According to MACE-MPA-0 (machine-learned potential), Cu2CdZnO4 (Cm) (remark: without LO-TO splitting) has a highest Γ-point phonon frequency of 465 1/cm. According to PBE, 4H-SiC (+1% biaxial strain in the (0001) plane) (remark: without LO-TO splitting) has a highest Γ-point phonon frequency of 885 1/cm. Experimentally, unstrained SiC (3-layer polytype, F-43m) has a highest zone-centre phonon of 795 cm⁻¹ (Raman). According to PBE, a two-dimensional (2D) nanosheet of ordered In0.5Ga0.5Se (+1.6% uniaxial strain in its plane, at right angles to a shortest lattice vector, other dimensions held) (remark: without LO-TO splitting) has a highest Γ-point phonon frequency of 257 1/cm. At the PBE+D3(BJ) level, wurtzite AlAs (P63mc) (remark: without LO-TO splitting) shows a highest Γ-point phonon frequency of 363 1/cm. In the lab, AlAs (zinc blende, F-43m) shows a highest zone-centre phonon of 363 cm⁻¹ (Raman).